Calculated properties

formula, space group, method, E_f [eV per atom], expt.
Sn₄As₂Te, R-3m, r²SCAN, -0.08, -
CuBiOSe, P4/nmm, r2SCAN+rVV10, -0.77, -
Ti₃Cr₂GeO₁₁, P-1, r2SCAN+U, -2.76, -
GeTe, Cmcm, r²SCAN, 0.03, "GeTe (R3m): formation enthalpy = -49.6 kJ/mol, or -0.257 eV per atom (at 298 K)"
Sc₂O₂Te, C2/c, r²SCAN, -3.04, -
MoO2, I41/a, r²SCAN, -2.11, MoO2 (P21/c): formation enthalpy = -139.5 kcal/mol (298 K)
Ga₅Cu₃Y₂, P4mm, PBEsol, -0.49, -
Ta₄MgO₁₁, C2, r²SCAN, -3.10, -
Hf₂AlMn₂N₅, R3m, r²SCAN, -1.37, -
GeNbOI₄F, C2, r2SCAN+D4, -1.20, -
Ca₁₀Sr₅Li₂Si₄S₁₈, P3m1, r2SCAN+rVV10, -2.06, -
pyrite-type SiO₂, -, r2SCAN0, -2.55, "SiO2 (phase not stated): formation enthalpy = -908.3 kJ/mol, or -3.138 eV/atom (298 K)"
CrY₂O₆, P4₂/nnm, r²SCAN, -3.00, -
Fe₃ReSi₄, P4/mmm, r²SCAN, -0.16, -
TiTe3, P21/m, r2SCAN+rVV10, -0.58, -
NbTa₃Al₄Na₈O₂₀, P2₁/m, r²SCAN, -2.82, -
Mg₅Bi₄Y₁₅AsSe₁₅, Pmm2, r2SCAN+rVV10, -1.65, -
Bi₂CdSr₂, Cmc2₁, r2SCAN+rVV10, -0.89, -
CrCdTe₂, I-42d, r²SCAN, -0.35, -
IrGe, Pnma, revTPSS, -0.33, formation enthalpy = -66.21 kJ/mol (direct synthesis calorimetry)
SbClF6, C2/m, r2SCAN+rVV10, -1.91, -
Tl₃AsSe₃, R3m, r2SCAN+rVV10, -0.37, -
Zr₆BeCl₁₂, R-3, r²SCAN, -1.90, -
WO₂, Fm-3m, HSE06, -1.67, WO2 (P21/c): formation enthalpy = -563 kJ/mol (298 K)